Q: What does r²SCAN give for triclinic Na7CuF9 (sodium copper fluoride) (P1)?
A: The density ρ is 3.01 g/cm3, the formation energy ΔE_cp relative to the most competing phases is 52 meV atom⁻¹ and the E_coh is 3.86 eV per atom.

Q: What does r2SCAN+rVV10 give for triclinic Pd3As5Br21 (P-1)?
A: The formation energy ΔE_cp relative to the most competing phases is 23 meV atom⁻¹.

Q: What does r2SCAN with spin-orbit coupling give for CuZn2InSe4 (I-42m)?
A: The r²SCAN band gap including spin–orbit coupling is 0.70 eV.

Task: estimate the r²SCAN result for orthorhombic MoO3 (molybdenum oxide) (Cmcm).
Answer: V/N 13 Å^3/atom
When MoO3 (Pnma) is measured, the volume is 12.69 Å³/atom (diffraction).